Computed values

| Formula | Symmetry | Case | Method | Remark | Result | measured |
|---|---|---|---|---|---|---|
| triclinic CuWO4 | P-1 | - | AM05 | in its own antiferromagnetic order | net magnetic moment 0.00 μB/atom | - |
| orthoferrite TbFeO₃ | - | - | PBE+D3 | - | lattice constant a 5.646 Å; lattice constant b 7.597 Å; lattice constant c 5.272 Å | a = 5.598, b = 7.642, c = 5.329 Å (powder XRD, on the paper's own axes) |
| Ag5IO6 | R-3c | - | AM05 | - | volume 13.5 Å³/atom | volume 13.63 Å³/atom (diffraction) |
| NaYTe4O10 | P42/nbc | - | HSE06+D3 | - | volume 16.2 Å³/atom | volume 16.82 Å³/atom (298 K, diffraction) |
| defect chalcopyrite ZnIn₂Te₄ | - | r2SCAN+rVV10 optimized structure | r2SCAN0 | - | calculated least direct gap 2.60 eV | smallest direct gap 1.87 eV (reflectivity) |
| rhombohedral BiFeO₃ | R3c | - | HSE06+D3 | - | bulk modulus 120 GPa | bulk modulus 100 GPa (powder, synchrotron XRD in a diamond anvil cell at room temperature) |
| Rb₄Ge(P₂Se₆)₂ | Pca2₁ | - | LDA | - | calculated band gap 1.22 eV | Rb4Ge(P2Se6)2 (orthorhombic): band gap 2.0 eV |
| B20 RuGe | - | - | vdW-DF2 | - | formation energy -0.02 eV/atom | - |
| CeIn3 | Pm-3m | - | r2SCAN+D3 | - | lattice constant a 4.665 Å | a = 4.687 Å |
| 2MC-Sb₅O₇I | - | r2SCAN+rVV10 optimized structure | r2SCAN+rVV10 with independent particles and HSE06's gap, where absorption reaches 1 per μm | - | calculated optical gap 3.73 eV | optical gap 3.3 eV (2MC, single crystal, 298 K, optical absorption edge) |
| cubic Cu₃N | - | - | GGA-PBEsol | - | volume 13.3 Å³/atom | volume 13.87 Å³/atom (diffraction) |
| BaTi4O9 | Pmmn | - | r²SCAN | - | formation energy -3.37 eV/atom | - |
| geversite (PtSb₂) | - | structure relaxed at the r²SCAN level | HSE06 with spin-orbit coupling | - | calculated least direct gap 0.35 eV | smallest direct gap 0.4 eV |
| Zn2Te3O8 | C2/c | - | HSE06+D3 | - | calculated least direct gap 4.84 eV | - |
| AlN | - | - | PET-OMat, harmonic, on a structure that the potential relaxed and DFT didn't | without LO-TO splitting | highest zone-center phonon frequency 705 cm-1 | AlN (F-43m): highest zone-centre phonon 646 cm⁻¹ (film, infrared spectroscopic ellipsometry) |
| CeRu₄P₁₂ | Im3̄ | structure relaxed at the r²SCAN level | PBE0 | - | calculated band gap 0.78 eV | band gap 0.09 eV (filled skutterudite, resistivity) |
| alpha-Bi₂O₃ | - | - | HSE | - | formation energy -1.10 eV/atom | formation enthalpy -573.9 kJ/mol (α (bismite), 298 K) |
| Cs3Bi2Br9 | P-3m1 | on the r2SCAN+rVV10 structure | QSGW with the vertex | - | calculated least direct gap 4.38 eV | optical gap 2.6 eV (trigonal layered perovskite derivative, powder, UV-vis diffuse reflectance) |
| tetragonal LaC₂ | - | - | PBE0 | - | volume 16.9 Å³/atom | volume 16.95 Å³/atom (diffraction) |
| half-Heusler YPtSb | - | structure relaxed at the r²SCAN level | HSE06 with spin-orbit coupling | - | calculated least direct gap 0.57 eV | band gap 0.16 eV (high-temperature resistivity) |
| KCN | Pmmn | - | optB88-vdW | - | formation energy -0.42 eV/atom | KCN (Fm-3m): formation enthalpy -113 kJ/mol (298 K) |
| Eu | Im3̄m | - | rVV10 | - | lattice constant a 4.273 Å | - |
| alpha-Na₃AlF₆ | - | - | BLYP | of the electrons alone, at long wavelengths | refractive index 1.36; birefringence 0.00168 | refractive index 1.349 (cryolite, visible light), size of the birefringence 0.001 (cryolite, monoclinic, at 589 nm, maximum birefringence) |
| CeB₆ | Pm3̄m | - | r2SCAN0 | - | formation energy -0.64 eV/atom | formation enthalpy -351.46 kJ/mol, or -0.52038 eV/atom (298 K) |